Computed values

Crystal & Symmetry & System & Functional & Remark & Theoretical band gap [eV] & observed \\
\hline
Cu3NCl2I & Pm & - & LDA & - & 0.00 & - \\
YAgAs & P6_3/mmc & - & HSE06 & - & 0.00 & - \\
CdHgTe2 & R3m & - & B1WC & - & 0.41 & - \\
La2MnCoSi6 & Amm2 & -2.25% biaxial strain in the (001) plane & MGGAC & - & 0.00 & - \\
Sc2SSe2 & Immm & -1.5% biaxial strain in the (001) plane & r²SCAN & - & 0.60 & - \\
H (hydrogen) & I4/mmm & at 2 GPa & r2SCAN+D3(BJ) & doubtful: two programs disagree under rVV10 & 8.83 & H2 (solid, P63/mmc): optical gap 10.9 eV (electronic excitation threshold at zero pressure) \\
SOD-zinc monoxide & - & - & r2SCAN+D3(BJ)-ATM & - & 1.39 & ZnO (hexagonal): band gap 3.2 eV (300 K, direct) \\
CrMnCoSi & F-43m & - & r²SCAN & - & 0.00 & - \\
tetradymite (Bi2Te2S) & R-3m & -3% uniaxial strain along [11-20], other dimensions held & HSE06 & - & 0.73 & unstrained Bi2Te2S (R-3m): band gap 0.22 eV (polycrystal, from the Seebeck coefficient against temperature) \\
Hg6S2Te3Se & P1 & - & HISS & - & 0.31 & - \\
ScSnTe & P4/nmm & +1% biaxial strain in the (001) plane & HSE06 & - & 0.00 & - \\
Bi2S2Te & C2/m & +1.5% uniaxial strain along [100] & PBE0 & - & 2.21 & - \\
TaVSn2 & I4mm & at 2 GPa & HISS & - & 0.00 & - \\
AgErS2 & R-3m & on the lattice of KErS2 & HSE06 & doubtful & 2.33 & - \\
Fe2Co3Pd & P4mm & - & HSE06 & doubtful: the cell isn't fully relaxed & 0.00 & - \\
Zr2TiPt3GeSi2 & Imm2 & - & HSE06 & - & 1.72 & - \\
Cd3HgSe3Te & P3m1 & - & PBEsol & - & 0.00 & - \\
Ca4Ag3AuP4 & Imm2 & - & HSE06 & - & 0.41 & - \\
HgZn2Te3 & P3m1 & +2.4% shear strain between [1-100] and [11-20] & HSE06 & - & 1.01 & - \\
MgP3 & R-3m & on the lattice of AlP3 & HSE06 & - & 0.00 & - \\
HgZn7Se8 & P3m1 & on the lattice of HgZn7S8 & HSE06 & - & 1.79 & - \\
RbAgSc2S4 & P-6m2 & - & r²SCAN & - & 2.07 & - \\
MgLi2SnTe4 & I-4 & at 3 GPa & HSE06 & - & 1.90 & - \\
Pb3Sn2S4Se & R3m & -0.8% biaxial strain in the (0001) plane & r²SCAN & doubtful: the gap is so narrow that the bands may be crossed or inverted & 0.05 & - \\
MgAgCl3 & R-3 & +4.5% biaxial strain in the (0001) plane, other dimensions held & HSE06 & - & 4.64 & - \\
BaNbSbO6 & Cm & - & PBEsol & - & 2.92 & - \\
Ti2CuZn & Cmmm & - & PBEsol+DMFT & - & 0.00 & - \\
SrHfO3 (strontium hafnium oxide) & Cmcm & +1.5% biaxial strain in the (001) plane & revTPSS & - & 3.08 & unstrained SrHfO3 (cubic perovskite, Pm-3m): band gap 6.1 eV \\
MgZrN2 & R-3m & - & SCAN & - & 1.42 & - \\
Ag2HgSnS4 & I-42m & -0.5% uniaxial strain along [001] & HSE06 & - & 1.00 & unstrained Ag2HgSnS4 (wurtzite-stannite, Pmn21): band gap 1.32 eV \\
TiZn5 & Cmmm & on the lattice of HfZn5 & HSE06 & - & 0.00 & - \\
ZrIrPdAl & F-43m & - & r2SCAN+D3(BJ)-ATM & - & 0.00 & - \\